DFT results

In the lab, Si0.5Ge0.5 (alloy, amorphous) shows an optical gap of 1.43 eV (film, hydrogenated a-Si,Ge:H, about 50 at.% Ge, magnetron sputtered, Tauc plot). HSE06 predicts that SiGe (C2) has a calculated widest gap near the Fermi level of 1.024 eV and a calculated gap between filled and empty levels of 1.024 eV.
PBEsol predicts that a Ge-on-O substitution (site 4 of 5) in monoclinic indium vanadate (C2/m, no. 12) (1 in 16) (remark: doubtful) has a calculated widest gap near the Fermi level of 0.852 eV.
HSE06 predicts that a neutral Te vacancy (site 6 of 7) in Zn8STe7 (R3m) (48-atom cell) (remark: doubtful: the cells may differ in a second way, such as a distortion that only some of them made, so their differences needn't come from the stated change) has a calculated widest gap near the Fermi level of 1.611 eV and a calculated gap between filled and empty levels of 1.611 eV.
Experimentally, undoped BaHfN2 (P4/nmm) has a band gap of 2.17 eV (polycrystal, optical absorption edge). r2SCAN+D3(BJ) predicts that a P-on-N substitution (6-fold site) in BaHfN₂ (P4/nmm, no. 129) (1 in 16) has a calculated widest gap near the Fermi level of 1.458 eV and a calculated gap between filled and empty levels of 1.458 eV.
optPBE-vdW gives a Sb-on-Se substitution in SrLaAgSeTe₂ (Cmcm, no. 63) (1 in 6) a calculated widest gap near the Fermi level of 0.978 eV and a calculated gap between filled and empty levels of 0.000 eV.
DSH gives a B-on-Al substitution (site 1 of 2) in ordered In₀.₇₅Al₀.₂₅N (Pm, no. 6) (1 in 4) a calculated widest gap near the Fermi level of 1.407 eV and a calculated gap between filled and empty levels of 1.407 eV.
PBEsol+D3(BJ) gives a neutral vacancy on the Al sublattice (site 3 of 5) in Ga₃Al₅PAs₇ (Pm, no. 6) (32-atom cell) a calculated widest gap near the Fermi level of 1.073 eV and a calculated gap between filled and empty levels of 0.000 eV.
As measured, CdP2 (phase not stated) has a band gap of 1.93 eV (approximate). r2SCAN0 gives orthorhombic cadmium diphosphide a calculated widest gap near the Fermi level of 2.900 eV and a calculated gap between filled and empty levels of 2.900 eV.
HSE06 gives an Al-on-Ta substitution in wolframite-type scandium tantalate (1 in 4) a calculated widest gap near the Fermi level of 3.199 eV, a calculated gap between filled and empty levels of 1.996 eV, a net spin moment of the cell of 2 μB and a largest spin moment on one atom of 0.804 μB.
LC-ωPBE gives a neutral vacancy on the C sublattice in manganese(II) carbonate (P2/c, no. 13) (40-atom cell) (remark: not the ground state; doubtful) a calculated widest gap near the Fermi level of 5.246 eV and a calculated gap between filled and empty levels of 5.246 eV.
HSE06 predicts that a P-on-Se substitution (site 1 of 2) in FrCrSe₂ (R3m, no. 160) (1 in 14) (remark: doubtful) has a calculated widest gap near the Fermi level of 0.808 eV.
r²SCAN predicts that an In-on-Hg substitution in Cs₂HgSnTe₄ (I-42m, no. 121) (1 in 4) has a calculated widest gap near the Fermi level of 0.886 eV and a calculated gap between filled and empty levels of 0.000 eV.
PBEsol predicts that Pb₇S₂Se₃Te₂ (P-1, no. 2) has a calculated widest gap near the Fermi level of 0.310 eV and a calculated gap between filled and empty levels of 0.310 eV.
HSE06 predicts that FrRb₂Ag₃As₂ (R-3m, no. 166) has a calculated widest gap near the Fermi level of 1.856 eV and a calculated gap between filled and empty levels of 1.856 eV.
LDA gives a Sb-on-S substitution in ordered GaSe₀.₅S₀.₅ (R3m, no. 160) (1 in 7) a calculated widest gap near the Fermi level of 0.510 eV and a calculated gap between filled and empty levels of 0.000 eV.
When undoped CuBS2 (I-42d) is measured, the band gap is 3.61 eV (powder, UV-Vis diffuse reflectance). PBEsol predicts that an Ag-on-Cu substitution in chalcopyrite CuBS₂ (1 in 10) has a calculated widest gap near the Fermi level of 1.642 eV and a calculated gap between filled and empty levels of 1.642 eV.
HISS gives Po₂Bi₂Se (R-3m, no. 166) a calculated widest gap near the Fermi level of 0.431 eV and a calculated gap between filled and empty levels of 0.431 eV.
RS-DDH gives a neutral vacancy on the Sr sublattice (site 1 of 2) in Sr₈AuAs₅ (I-4, no. 82) (28-atom cell) a calculated widest gap near the Fermi level of 0.778 eV, a calculated gap between filled and empty levels of 0.292 eV, a net spin moment of the cell of 2 μB and a largest spin moment on one atom of 0.445 μB.
r²SCAN gives neutral Hg on the Cd site (site 1 of 2) in Cd₂HgZn₃Se₆ (Cm, no. 8) (36-atom cell) a calculated widest gap near the Fermi level of 0.872 eV and a calculated gap between filled and empty levels of 0.872 eV.
HSE12 gives neutral S on the Pt site (next to 6 Se) in SnPt₂S₂Se₄ (P3m1, no. 156) (36-atom cell) a calculated widest gap near the Fermi level of 0.489 eV and a calculated gap between filled and empty levels of 0.489 eV.
HSE06 predicts that a Bi-on-Si substitution in Cu₂SiSe₃ (Cmc2₁, no. 36) (1 in 6) has a calculated widest gap near the Fermi level of 1.444 eV and a calculated gap between filled and empty levels of 0.000 eV.
HSE06 gives a neutral vacancy on the Zr sublattice in a sheet of HfZrS₂Te₂ (36-atom cell) (remark: doubtful) a calculated widest gap near the Fermi level of 0.323 eV, a calculated gap between filled and empty levels of 0.323 eV and a net spin moment of the cell of 2 μB.
As measured, undoped Bi4Si3O12 (I-43d) has an optical gap of 4.35 eV (single crystal, transmission cut-off wavelength). HSE06 predicts that a Te-on-Si substitution in eulytine (bismuth orthosilicate) (1 in 6) has a calculated widest gap near the Fermi level of 3.761 eV and a calculated gap between filled and empty levels of 3.761 eV.
HSE06+D3(BJ) predicts that a neutral vacancy on the H sublattice (site 1 of 3) in Be₂H₃BO₅ (P1, no. 1) (33-atom cell) has a calculated widest gap near the Fermi level of 4.651 eV, a calculated gap between filled and empty levels of 2.571 eV, a net spin moment of the cell of 1 μB and a largest spin moment on one atom of 0.553 μB.
DD-RSH-CAM gives neutral Si on the Hf site in HfGeSi₂O₈ (Immm, no. 71) (48-atom cell) a calculated widest gap near the Fermi level of 6.149 eV and a calculated gap between filled and empty levels of 6.149 eV.
As measured, undoped AgAlTe2 (chalcopyrite, I-42d) has a band gap of 2.27 eV (300 K). mBEEF gives Lu substituting for Ag in AgAlTe2 (I-42d) (1 in 10) a calculated widest gap near the Fermi level of 1.593 eV and a calculated gap between filled and empty levels of 0.000 eV.
DD-r2SCANH predicts that Ga₃AlTeSe₃ (P3m1, no. 156) has a calculated widest gap near the Fermi level of 1.680 eV and a calculated gap between filled and empty levels of 1.680 eV.
HSE06 predicts that an As-on-P substitution (site 2 of 4) in In₅AlP₄Sb₂ (P1, no. 1) (1 in 8) has a calculated widest gap near the Fermi level of 0.467 eV and a calculated gap between filled and empty levels of 0.467 eV.
HSE06 predicts that Ga substituting for In (site 2 of 2) in ScIn2CrO6 (R3) (1 in 8) has a calculated widest gap near the Fermi level of 3.648 eV, a calculated gap between filled and empty levels of 3.648 eV, a net spin moment of the cell of 12 μB and a largest spin moment on one atom of 2.625 μB.
DD-RSH-CAM predicts that a H-on-O substitution (site 2 of 4) in Ba₄Ti₃O₁₀ (Fmm2, no. 42) (1 in 20) (remark: doubtful) has a calculated widest gap near the Fermi level of 3.237 eV, a net spin moment of the cell of 0.500 μB and a largest spin moment on one atom of 0.108 μB.
r²SCAN predicts that As substituting for Te in Pb7S6Te (R-3m) (1 in 4) has a calculated widest gap near the Fermi level of 0.499 eV and a calculated gap between filled and empty levels of 0.000 eV.
TASK predicts that a neutral native O interstitial in Sr₂BiNbO₆ (R3, no. 146) (30-atom cell) has a calculated widest gap near the Fermi level of 1.638 eV and a calculated gap between filled and empty levels of 0.910 eV.